First-principles data

[r²SCAN] monoclinic dicesium pentasulfide (C2/m, no. 12): mean atomic volume = 30.2 A^3/atom [measured: Cs2S5 (P212121): volume = 31.99 Å³/atom (diffraction)]
[PBEsol] monoclinic AuMnS₂ (P2/c, no. 13): E_form = -0.41 eV atom⁻¹
[r²SCAN] tetragonal Ba₂Cu₄Zn₃Ga (P4̄m2, no. 115): mean atomic volume = 20.4 A^3/atom
[G0W0+BSE] cubic SiC₂N₄ (Pn3̄m, no. 224) (remark: doubtful: the result may have an error that comes from the set-up or the analysis): excitation energy of the lowest-lying bright excitonic state = 5.341 eV, threshold energy for strong absorption (10 per micrometer) = 5.210 eV, power reflection coefficient at 589 nm = 6.062 %, index of refraction n for 589 nm light = 1.653
[PBEsol] monoclinic Ag₄Cd₂SiGeS₈ (Pm, no. 6), (001) in-plane biaxial strain of -1%: computed minimum vertical band gap = 0.836 eV
[r²SCAN] trigonal RbNa₅As₂ (P3m1, no. 156): mean atomic volume = 28.5 A^3/atom
[r²SCAN] hexagonal chromium titanium aluminum carbide (P6₃/mmc, no. 194), under 10 GPa pressure: net magnetic moment μ = 0.47 μ_B/atom
[r²SCAN] tetragonal BeCaO₂ (I4̄2d, no. 122): 50th-percentile optical transition energy = 10.16 eV